| crystal | symmetry | method | theoretical band gap Eg [eV] | experiment |
|---|---|---|---|---|
| reidite (ZrSiO4) | I41/a | HSE06@PBE | 6.42 | ZrSiO4 (I41/amd): band gap = 7.1 eV (estimate from synchrotron-excited luminescence spectra) |